Calculated properties

compound  space group  theory  remark  static permittivity  experiment
B7N4P3  Imm2  r2SCAN+D3(BJ)  doubtful  9  -
SrSnO2  Pmmn  PBEsol  doubtful  10  -
Sr2P2O7  C2/m  PBEsol  -  8  Sr2P2O7 (α, Pnma): static permittivity = 7.1 (ceramic, microwave frequency)
Cs2InCl5  I4mm  PBEsol  -  7  -
La4AlGa3O12  P-1  PBEsol  -  28  -
BeZnS2  Pmn21  PBEsol  -  8  -
Li3As  Immm  r2SCAN  -  21  -
SrAg2S2  P-3m1  PBEsol  doubtful  15  -
NaLi3H12Si8O24  P1  r2SCAN  -  5  -
BaSr5N3H3  P31m  PBEsol  -  17  -
lithiotantite (LiTa3O8)  -  r2SCAN  -  28  -
Ca2CdPAs  Cmc21  PBEsol  doubtful  18  -
CsUO3Cl  P21/m  r2SCAN  -  10  -
K3YCl6  R-3  PBEsol  -  6  -
ordered AgAl0.5Ga0.5Te2  I-4  PBEsol  doubtful  13  -
ordered Sr0.5Ca0.5S  I41/amd  PBEsol  -  12  -
ordered CdSi0.5Ge0.5P1.5As0.5  P1  PBEsol  doubtful  15  -
Ba2YInAg2S2Se4  C2/m  PBEsol  doubtful  22  -
Zn3CdHg2S6  P1  PBEsol  doubtful  12  -
LuF3  Pm-3m  PBEsol  -  6  LuF3 (Pnma): static permittivity = 9.629 (along b, 295 K, polarized infrared reflectance)
Yb2NbAsO8  I-4m2  PBEsol  -  12  -
YRhZn3Cd  R3m  PBEsol  doubtful  61  -
MgCu2SiSe4  I-42m  PBEsol  doubtful  11  -
MgLi2SiSe3S  Cm  PBEsol  -  7  -